Computed values

GFN1-xTB (tight binding) gives hcp Ti (+1% biaxial strain in the (11-20) plane, other dimensions held) an energy relative to the unstrained cell of 5.829 meV/atom and a mean in-plane stress, positive in tension of 3.266 GPa.
r2SCAN gives Y3ScPt4Ag4 in Cm, no. 8 a density of states within about 0.4 eV of the Fermi level of 0.455 states/eV per atom.
PBEsol predicts that Cs2TiI3Cl3 in Fmm2, no. 42 has a hole mass (harmonic mean over directions) of 0.611 m_e.
BLYP gives FeB2 in P6/mmm (remark: doubtful: it relaxed to a cell whose proportions differ from the given one's by over 8%) a volume of 7.7 Å³/atom. Experiment gives it a volume of 8.12 Å³/atom (diffraction).
HSE06 predicts that SrCdF4 in Cmcm has a calculated smallest direct gap of 5.595 eV.
PBEsol gives Mo3CrAl2C2 in P3m1 (+6.75% shear strain between [1-100] and [11-20]) a refractive index at 589 nm of 3.240, a refractive index at 193 nm of 2.006 and an extinction coefficient at 193 nm of 2.844.
MACE-MPA-0 (machine-learned potential) gives V3In in P4/mmm, no. 123 (on the lattice of Nb3In) a shear modulus (Hill average) of 19.96 GPa, a Young's modulus (Hill average) of 39.26 GPa, an elastic constant C11 of 18.48 GPa, an elastic constant C12 of 2.33 GPa, an elastic constant C13 of 4.73 GPa and an elastic constant C33 of 77.56 GPa.
HSE06 predicts that FeSbO4 in C2, no. 5 has a largest spin moment on one atom of 4.136 μB.
rVV10 gives 1T-VSe2 in P-3m1, no. 164 (at 0.5 GPa) a net moment of 0.25 μB/atom.
r2SCAN gives Hf4IrRh3As4 in P-43m, no. 215 an elastic constant C44 of 76.59 GPa, a Poisson's ratio (Hill average) of 0.335, a longitudinal speed of sound in a polycrystal of 4.735 km/s, a transverse speed of sound in a polycrystal of 2.361 km/s and an elastic Debye temperature of 298.4 K.
CHGNet 0.3.0 (machine-learned potential) predicts that K2NiPbO4 in P2/m has a lowest optical phonon at the zone centre (negative if imaginary) of 79.62 cm⁻¹.
r2SCAN gives BaPb5 in P6/mmm, no. 191 a volume of 33.3 Å³/atom.
mBEEF predicts that Na5AgAs2S8 in Pm, no. 6 (-1.5% uniaxial strain along [010]) has a calculated smallest direct gap of 2.235 eV.
r2SCANh predicts that SrPbSn2O6 in I-42m (+3% biaxial strain in the (100) plane, other dimensions held) has an onset of strong absorption (10 per μm) of 4.053 eV, a reflectance at 589 nm of 13.83 %, a refractive index at 589 nm of 2.184, an extinction coefficient at 589 nm of 0.000, a refractive index at 193 nm of 2.300 and an extinction coefficient at 193 nm of 1.077.
HSE06+D3 predicts that Ga5Al3TeSe7 in P3m1 (at 1.5 GPa) has a change in volume of -5.867 %.
PET-OMat-S (machine-learned potential) predicts that Ni2Cu2InSn in P-6m2, no. 187 has an energy of formation of -0.05 eV/atom.
r2SCAN predicts that SrMoWS6 in C2/c, no. 15 has a volume of 23.8 Å³/atom.
HSE06 gives CeAgCd in P-62m, no. 189 (on the lattice of CeCuCd) a calculated band gap of 0.00 eV.
r2SCAN gives orthorhombic perovskite BiInO3 in Pna21, no. 33 (-1.6% uniaxial strain along [010]) a lattice constant a of 6.011 Å, a lattice constant b of 5.547 Å, a lattice constant c of 8.459 Å, a density of 8.755 g/cm³, a mean distance to the nearest neighbour of 2.162 Å and a shortest distance from O to its first shell of neighbours of 2.141 Å. In the lab, BiInO3 (Pna21) shows a = 5.955, b = 5.602, c = 8.386 Å (diffraction, on the paper's own axes).
MS-PBEl predicts that CoPd2IrGe8 in C2, no. 5 (at 9 GPa) has a density of states within about 0.4 eV of the Fermi level of 0.277 states/eV per atom.
LAK gives Ruddlesden-Popper Ba2ZrO4 in I4/mmm, no. 139 a median energy of the optical transitions of 8.755 eV.
r2SCAN gives Ti2ZnO in Cmcm a calculated band gap of 0.00 eV.
PET-OMAD-S (machine-learned potential) gives Ta3N5 in Cmcm (+1.5% uniaxial strain along [100]) an energy relative to the unstrained cell of 2.273 meV/atom and a uniaxial stress, positive in tension of 3.825 GPa.
PET-OMAD-S (machine-learned potential) predicts that Nb3Au2 in I4/mmm, no. 139 (+1% biaxial strain in the (001) plane, other dimensions held) has an energy relative to the unstrained cell of 4.060 meV/atom and a mean in-plane stress, positive in tension of 3.679 GPa.
PBEsol gives LaPtAs in I41md, no. 109 (remark: without LO-TO splitting) a top optical phonon of 239 cm-1.
r2SCAN predicts that Pd3Cu3Au2 in Cmmm, no. 65 (+1% biaxial strain in the (001) plane) has a lattice constant a of 7.532 Å, a lattice constant b of 7.922 Å, a lattice constant c of 3.881 Å, a density of 12.96 g/cm³, a mean distance to the nearest neighbour of 2.668 Å and a shortest distance from Cu to its first shell of neighbours of 2.609 Å.
r2SCAN predicts that Pb4GeSe5 in I4, no. 79 has a volume of 28.4 Å³/atom.
r2SCAN predicts that Rb3TeO3F3 in R3, no. 146 (on the lattice of Cs3TeO3F3) has a shear modulus (Hill average) of 9.75 GPa, a Young's modulus (Hill average) of 23.93 GPa, an elastic constant C11 of 32.51 GPa, an elastic constant C12 of 11.07 GPa and an elastic constant C13 of 9.08 GPa.
PBEsol gives B2O3-I (+3% uniaxial strain along [0001]) (remark: doubtful) a hole mass (harmonic mean over directions) of 3.523 m_e.
MACE-MPA-0 (machine-learned potential) predicts that WAu2 in P6/mmm, no. 191 has a shear modulus (Hill average) of 64.64 GPa, a Young's modulus (Hill average) of 176.3 GPa, an elastic constant C11 of 294.1 GPa, an elastic constant C12 of 165.8 GPa, an elastic constant C13 of 140.4 GPa and an elastic constant C33 of 484.5 GPa.
HSE06 predicts that La3Ru2Ge3 in C2/m, no. 12 has a density of states within about 0.2 eV of the Fermi level of 0.331 states/eV per atom.
rev-vdW-DF2 predicts that In3Al3Se2Te4 in Cm, no. 8 (-0.5% biaxial strain in the (001) plane) has a volume of 31.7 Å³/atom.